CaNiH3BP2O10 (C2/c): theory against experiment

Volume: experiment: 9.76 Å³/atom (295 K, diffraction) | calculated: r²SCAN+U 9.76 Å³/atom